Computed values

Task: estimate the LAK result for TaWMo2S8 [P3m1] (+1.5% biaxial strain in the (0001) plane, other dimensions held).
Answer: density of states within about 0.4 eV of the Fermi energy 0.176 states/eV per atom

Task: estimate the HSE result for CuPt₃Cd₈ [Pm3̄m, no. 221].
Answer: density of states within about 0.4 eV of the Fermi energy 0.332 states/eV per atom, maximum zone-centre vibrational frequency of the computational cell 151.7 cm^-1 and energy relative to the composition-weighted average of PtCd₂ and CuCd₂ in their Fm3̄m forms 4.937 meV atom⁻¹

Q: What does optB88-vdW give for Ta₃AgAu [I4mm, no. 107]?
A: The density of states within about 0.4 eV of the Fermi energy is 0.604 states/eV per atom.

Q: What does DFT-LDA give for Cr₆PdPtN₂ [Fm3̄m, no. 225]?
A: The density of states within about 0.4 eV of the Fermi energy is 1.263 states/eV per atom, the Hill-averaged shear modulus G_H is 166.6 GPa, the E_VRH is 425.8 GPa, the Poisson's ratio from the Hill-averaged bulk and shear moduli is 0.278, the speed of sound (longitudinal, polycrystalline) is 7.381 km s⁻¹ and the transverse elastic wave velocity in the polycrystal is 4.091 km s⁻¹.

Q: What does r²SCAN give for SrSnAs [P21/m]?
A: The density of states within about 0.4 eV of the Fermi energy is 0.390 states/eV per atom.

Task: estimate the optB88-vdW result for Zr₃TiSe₂Te₆ [P2/m, no. 10].
Answer: density of states within about 0.4 eV of the Fermi energy 0.356 states/eV per atom

Q: What does HISS give for V₄FeW₃ [Im3̄m, no. 229]?
A: The density of states within about 0.4 eV of the Fermi energy is 0.378 states/eV per atom and the maximum zone-centre vibrational frequency of the computational cell is 337.2 cm^-1.

Q: What does GGA-PBEsol give for Al6N3PAs2 [P31m]?
A: The density of states within about 0.4 eV of the Fermi energy is 0.092 states/eV per atom, the Hill-averaged shear modulus G_H is 47.81 GPa, the E_VRH is 125.0 GPa, the c11 is 164.4 GPa, the c12 is 79.94 GPa and the c13 is 64.95 GPa.

Task: estimate the r²SCAN+SOC result for HfTa5N6 [P-6m2].
Answer: density of states within about 0.4 eV of the Fermi energy 0.192 states/eV per atom

When FePd3 (Cu3Au (L1_2) type, ordered, Pm-3m) is measured, the ordered moment is 3 μB (for Fe, extrapolated to 0 K, neutron diffraction and magnetization).
Q: What does vdW-DF-cx give for FePd₃ [R3̄m, no. 166]?
A: The density of states within about 0.4 eV of the Fermi energy is 1.042 states/eV per atom, the spin polarization ratio near the Fermi energy is -53.93 % and the highest spin magnetic moment among all atomic sites is 3.244 μ_B.

Task: estimate the GGA-PBEsol result for V₃GaN [Cmcm, no. 63].
Answer: density of states within about 0.4 eV of the Fermi energy 0.782 states/eV per atom and maximum zone-centre vibrational frequency of the computational cell 658.7 cm^-1

Q: What does LDA (VWN) give for TaW₄ [P1̄, no. 2]?
A: The density of states within about 0.4 eV of the Fermi energy is 0.409 states/eV per atom.

Task: estimate the MS1 result for La₂W₄SiGe₃C₂ [I4mm, no. 107].
Answer: density of states within about 0.4 eV of the Fermi energy 0.430 states/eV per atom and energy relative to the composition-weighted average of LaW₂Si₂C and LaW₂Ge₂C in their P4/mmm forms -0.341 meV atom⁻¹

Q: What does GGA-PBEsol give for rock-salt gallium phosphide?
A: The density of states within about 0.4 eV of the Fermi energy is 0.466 states/eV per atom and the maximum zone-centre vibrational frequency of the computational cell is 273.6 cm^-1.

Q: What does GGA-PBEsol give for Cu₂Co₂PtMn [P4/mmm, no. 123]?
A: The density of states within about 0.4 eV of the Fermi energy is 1.107 states/eV per atom, the spin polarization ratio near the Fermi energy is -56.73 %, the maximum zone-centre vibrational frequency of the computational cell is 288.6 cm^-1 and the highest spin magnetic moment among all atomic sites is 3.147 μ_B.

Experiment gives Ni3Fe (Pm-3m) an ordered moment of 2.75 μB (for Fe, neutron diffraction).
Task: estimate the GGA-PBEsol result for awaruite (Ni₃Fe).
Answer: density of states within about 0.4 eV of the Fermi energy 0.863 states/eV per atom, spin polarization ratio near the Fermi energy -59.48 % and highest spin magnetic moment among all atomic sites 2.872 μ_B